DFT results

antifluorite Li2O, sheared by +4.5% between the [001] and [110] axes by HSE06+BSE → exciton binding energy (lowest direct state) 0.953 eV, lowest optically allowed excitonic transition energy 6.146 eV, n at 589 nm including e–h interaction 1.824 [experiment: unstrained Li2O (antifluorite (C1), Fm-3m): refractive index 1.644 (at 589 nm)]
Cd2Ge [#225] by PET-MAD-S 1.6 (machine-learned potential) → volume per atom 23 Å3/atom
RhPtNiAl3 [#156], biaxially strained by -3% in the (0001) plane by DFT (PBEsol) → volume per atom 13 Å3/atom
ordered SiS0.5Te0.5Se [#8] by DFT-LDA → volume per atom 28 Å3/atom
Pr2AlNiO6 [#148] by HSE06 hybrid DFT → total magnetic moment per atom 0.5 μB per atom
ZrTi4HfN6 [#156] by optPBE-vdW → volume per atom 10 Å3/atom
ordered MgS0.6Te0.4 [#44] by MS0 → volume per atom 27 Å3/atom
NaBiSe2 [#160] by r2SCAN-L → formation energy per atom -0.8 eV per atom
BaGeP2S8 [C2/m] by HSE06 hybrid DFT → frequency of the lowest Γ-point optical mode (negative values denote imaginary frequencies) -49.59 cm⁻¹
ordered HgSe0.4Te0.6 [#160], uniaxial strain ∥ [1-100]: -0.75% by SevenNet-l3i5 (machine-learned potential) → volume per atom 34 Å3/atom
K2AlTlTe4 [#121] by r2SCAN meta-GGA → conduction-band effective mass 0.36 m_e
Ga6PAs4Sb [#156] by r2SCAN meta-GGA → volume per atom 23 Å3/atom
Cu2SiS3 [Imm2] by DFT (PBEsol) → Debye temperature ΘD from the average sound velocity 392.1 K
Au2SiS3 [#9] by r2SCAN meta-GGA → formation energy per atom -0.3 eV per atom
CaSc2Pd3 [P4/mmm] by HSE06 hybrid DFT → bulk modulus B0 80 GPa
ordered In0.25Ga0.5Al0.25As [#25], biaxially strained by +0.8% in the (001) plane by HSE06 hybrid DFT → longest As–X distance (X = first-shell neighbor) 2.616 Å, perpendicular strain ε⊥ along the (001) normal -0.743 %
cristobalite-type GeO2 [#92], uniaxial strain ∥ [100]: +2.25% by r2SCAN meta-GGA → frequency of the lowest Γ-point optical mode (negative values denote imaginary frequencies) 69.49 cm⁻¹, average high-frequency dielectric constant 2.748, direction-averaged n(0) 1.658 [experiment: unstrained GeO2 (P42/mnm): electronic permittivity 4.4 (along c); unstrained GeO2 (amorphous): refractive index 1.607 (at 589 nm)]
ordered Hf1.5Ti0.5BiP [#156] by SevenNet-l3i5 (machine-learned potential) → frequency of the lowest Γ-point optical mode (negative values denote imaginary frequencies) 53.91 cm⁻¹
Cu6MgAl [#187], using the Cu6ZnAl cell parameters by DFT-LDA → electronic density of states near the Fermi level (within about 0.2 eV) 0.322 states/eV per atom
luzonite-type In0.25Ga0.75N, uniaxial strain ∥ [110]: +2%, transverse dimensions constant by DFT (PBEsol) → strain energy Es 4.150 meV atom⁻¹, applied uniaxial stress (σ > 0 for tension) 6.016 GPa
GaAl2BP4 [#160], biaxially strained by +1.2% in the (0001) plane by r2SCAN meta-GGA → a-axis length 3.761 Å, c lattice constant 36.53 Å, calculated density 2.877 g/cm3, mean distance to the closest neighbouring atom 2.227 Å, shortest Al nearest-neighbour distance 2.329 Å, longest Al–X distance (X = first-shell neighbor) 2.371 Å
NiAl2 [#71] by DFT (PBEsol) → electronic density of states near the Fermi level (within about 0.4 eV) 0.333 states/eV per atom, highest Gamma-point phonon wavenumber of the calculated cell 416.2 cm⁻¹
ScRhCuAu [#47], using the ScRhPtAu cell parameters by HSE06 hybrid DFT → electronic density of states near the Fermi level (within about 0.2 eV) 0.152 states/eV per atom, average Fermi velocity 7.085 10⁵ m/s
Ca2AgCuAs2 [#187], using the Sr2AgCuAs2 cell parameters by r2SCAN meta-GGA (remark: without LO-TO splitting) → highest-frequency Γ mode without LO–TO splitting 204 cm⁻¹